First-principles data

trigonal Al3Ag2 (space group P-3m1, trigonal) by HSE06 -> atomic volume 18 Å^3/atom
hexagonal Hg3Ca3As2Sb (space group P-62m, hexagonal) by MACE-MPA-0 (machine-learned potential) -> atomic volume 26 Å^3/atom
orthorhombic Pt7Ni2 (space group Fmmm, orthorhombic) by HSE06 (remark: doubtful) -> atomic volume 15 Å^3/atom
Rb2LaReN4 (space group I-4) by MS-B86bl -> atomic volume 23 Å^3/atom
monoclinic ZrIn2Se3 (space group P21/m, monoclinic), under biaxial strain of -2.4% in the (010) plane by r2SCAN+rVV10 -> atomic volume 26 Å^3/atom
tetragonal CuPdNi2Mn2 (space group I4/mmm, tetragonal), I4/mmm-type order, 56% pairs of dissimilar atoms by PBEsol -> atomic volume 12 Å^3/atom
Ge4SeS3 (space group Pm), Pm order with 33% unlike pairs by r2SCAN+rVV10 -> atomic volume 24 Å^3/atom
tetragonal In4PdPt (space group P4/mmm, tetragonal) by PBEsol -> atomic volume 21 Å^3/atom
orthorhombic ZnCu2Pd6 (space group Fmmm, orthorhombic) by PET-OMat-S (machine-learned potential) -> atomic volume 14 Å^3/atom
Hf3Co2Li3 (space group P-62m) by SevenNet-0 (machine-learned potential) (remark: doubtful: it relaxed to a cell whose proportions differ from the given one's by over 8%) -> atomic volume 17 Å^3/atom
cubic helium (space group Im-3m, cubic), under 1.5 GPa by HSE06+D3 (remark: doubtful: two programs disagree under rVV10) -> atomic volume 10 Å^3/atom
C12H12S4 (space group P21/c), at 8 GPa by HSE06+D3(BJ) (remark: doubtful: the cell isn't fully relaxed) -> atomic volume 8 Å^3/atom; vs expt.: C12H12S4 (P21/c) at ambient pressure: volume 10.66 Å³/atom (296 K, diffraction)
Ca4MgCdP2As2 (space group Cm), +1% biaxial strain in the (001) plane by r²SCAN -> atomic volume 25 Å^3/atom
orthorhombic ZnCa (space group Cmcm, orthorhombic) by r²SCAN -> atomic volume 26 Å^3/atom
Ga5AlN3Sb3 (space group Cm) by PBEsol -> atomic volume 18 Å^3/atom
tetragonal lanthanum manganite (space group P4/mbm, tetragonal) by r²SCAN -> atomic volume 12 Å^3/atom; vs expt.: LaMnO3 (Pnma): volume 12.12 Å³/atom (diffraction)
orthorhombic Hg3TeSe2 (space group Cmc21, orthorhombic) by Stillinger-Weber (force field) -> atomic volume 30 Å^3/atom
tetragonal GaAl4N5 (space group I-4, tetragonal) by PBEsol+D3 -> atomic volume 11 Å^3/atom
MgNi4Ga3 (space group R-3m) by PET-OMat-S (machine-learned potential) -> atomic volume 13 Å^3/atom
tetragonal ditantalum boride (space group I4/mcm, tetragonal) by r2SCAN-L -> atomic volume 14 Å^3/atom; vs expt.: volume 13.56 Å³/atom (diffraction)
monoclinic PbCdNa2O4 (space group P2/m, monoclinic) by PBEsol -> atomic volume 13 Å^3/atom
trigonal tellurium by PBEsol+SOC -> atomic volume 32 Å^3/atom; vs expt.: volume 33.99 Å³/atom (diffraction)
trigonal HfLaPO6 (space group P312, trigonal) by MACE-MPA-0 (machine-learned potential) -> atomic volume 13 Å^3/atom
Pb3Si13 (space group R3m) by r²SCAN -> atomic volume 23 Å^3/atom